{"formula": "O8S2TlV", "sg": "R-3", "xc": "HSE06 hybrid DFT", "calculated direct band gap [eV]": 3.48, "calculated E_gap with SO coupling [eV]": 3.32}
{"formula": "CCd2Sc2", "sg": "R-3m", "xc": "r2SCAN meta-GGA", "Sc 3d electron count per atom (filled states)": 1.8, "Cd 4d electron count per atom (filled states)": 10, "barycentre of the filled part of the Cd 4d band referenced to the Fermi energy [eV]": -9.09, "C 2p electron count per atom (filled states)": 3.5, "barycentre of the filled part of the C 2p band referenced to the Fermi energy [eV]": -2.47}
{"formula": "NiRh3Y2", "sg": "R-3m", "xc": "r2SCAN meta-GGA", "average volume of yttrium atoms by Bader partitioning [Å^3]": 14.5, "average volume of nickel atoms by Bader partitioning [Å^3]": 14.2, "average volume of rhodium atoms by Bader partitioning [Å^3]": 19.4}
{"formula": "CoIr2W", "sg": "Amm2", "xc": "r2SCAN meta-GGA", "mean atoms-in-molecules (AIM) charge on W [e]": 1.18, "mean atoms-in-molecules (AIM) charge on Co [e]": 0.17, "mean atoms-in-molecules (AIM) charge on Ir [e]": -0.67}
{"formula": "InPtRhZr", "sg": "I-4m2", "xc": "r2SCAN meta-GGA", "intraband plasma frequency [eV]": 2.08, "root-mean-square Fermi velocity [×10⁵ m/s]": 4.13, "product of electrical resistivity ρ and carrier mean free path λ [×10⁻¹⁶ Ω m²]": 51.1, "minimum plasma frequency [eV]": 1.69, "largest principal plasma frequency [eV]": 2.69, "ρλ product along the best axis [×10⁻¹⁶ Ω m²]": 33.9}
{"formula": "Ruddlesden-Popper Ca2MnO4", "sg": "I41/acd", "xc": "HSE06 hybrid DFT", "maximum absolute site-projected moment within Mn spheres [Bohr magnetons]": 2.53, "lab value": "ordered moment = 2.6 μB (for Mn, 1.5 K, neutron powder diffraction)"}
{"formula": "BaCaSnZn", "sg": "F-43m", "xc": "r2SCAN meta-GGA", "first-order pressure coefficient of the electronic gap [meV/GPa]": -44.2, "calculated hydrostatic deformation potential of the gap (dE_g/dlnV) [eV]": 1.40, "calculated direct band gap deformation potential ∂E_g,dir/∂ln V [eV]": 0.88, "B [GPa]": 31.7}
{"formula": "CaNiCuGe2", "sg": "I-4m2", "xc": "r2SCAN meta-GGA", "E_form [eV atom⁻¹]": -0.47}
{"formula": "Mn4NbPt", "sg": "F-43m", "xc": "r2SCAN meta-GGA", "cell volume per atom [Å3/atom]": 13.9}
{"formula": "CeCl8Cu3", "sg": "C2/m", "xc": "r²SCAN+rVV10", "net magnetic moment μ [μB per atom]": 0.08}
{"formula": "CCr2Ga", "sg": "R3m", "xc": "r2SCAN meta-GGA", "shortest Cr–C distance [Å]": 2.00, "shortest Cr–Ga distance [Å]": 2.66}
{"formula": "Tl2In3I5", "sg": "C2/m", "xc": "r²SCAN+rVV10", "Tl 6s electron count per atom (filled states)": 2.0, "Tl 6s-band center vs. VBM (occupied states) [eV]": -4.95, "Tl 6p electron count per atom (filled states)": 1.0, "In 5s electron count per atom (filled states)": 1.9, "In 5s-band center vs. VBM (occupied states) [eV]": -3.23, "In 5p electron count per atom (filled states)": 1.0}
{"formula": "HoIrSn", "sg": "P-62m", "xc": "r2SCAN meta-GGA", "total DOS at the Fermi energy calculated with SOC [per eV per atom]": 0.61}
{"formula": "AgCaPdSr", "sg": "F-43m", "xc": "r2SCAN meta-GGA", "density of states at the Fermi level [per eV per atom]": 0.52}
{"formula": "CaNb2O4", "sg": "Pbcm", "xc": "r²SCAN shifted to the HSE06 gap", "refractive index at 589 nm for light polarized along a": 3.42, "refractive index along the b axis at 589 nm": 2.22, "refractive index n_c at 589 nm": 3.41}
{"formula": "Pb3PoO4Br2", "sg": "Amm2", "xc": "HSE06 hybrid DFT", "calculated VBM–CBM gap [eV]": 2.56}